PBEsol gives the iridium molybdenum oxide IrMoO5 [No. 38] (+1.6% biaxial strain in the (001) plane) a strain perpendicular to the (001) plane of -0.664 %.
SevenNet-l3i5+D3(BJ) (machine-learned potential) predicts that Ba2SnTiO6 [Fm-3m] has a volume of 13.6 Å³ per atom.
As measured, Mo0.5W0.5Se2 (monolayer, P63/mmc) has an optical gap of 1.63 eV (monolayer, 12 K, photoluminescence). PBE+D3(BJ) predicts that the tungsten molybdenum selenide WMoSe4 [No. 187] (-1.6% biaxial strain in the (0001) plane) has a theoretical band gap of 0.82 eV.
r²SCAN predicts that the yttrium aluminum carbide YAl3C3 [No. 194] has a theoretical minimum vertical band gap of 1.235 eV.
MACE-MPA-0 (machine-learned potential) gives TaSiC2 [No. 156] an elastic stiffness constant C44 of 18.67 GPa, a Voigt-Reuss-Hill Poisson ratio ν_VRH of 0.411, an aggregate compressional wave velocity V_P of 5.357 km/s, a v_t (polycrystal) of 2.077 km/s and an elastic-constant Debye temperature T_D of 303.0 K.
r²SCAN predicts that Ni2SiGe [Pmc21] (remark: doubtful: it includes the strain energy of another functional's geometry) has an E_f of -0.35 eV/atom.
PBEsol predicts that Ni4SiGe [No. 187] (on the lattice of Pd4SiGe) has an average nearest-neighbor distance ⟨d_NN⟩ of 2.501 Å and a mean distance between the Ni site and its first-shell neighbors of 2.733 Å.
PBE gives the hafnium titanium niobium nitride HfTi2NbN4 [No. 25] (at 3 GPa) a density of states N(E) averaged over approximately E_F ± 0.2 eV of 0.397 states/eV per atom.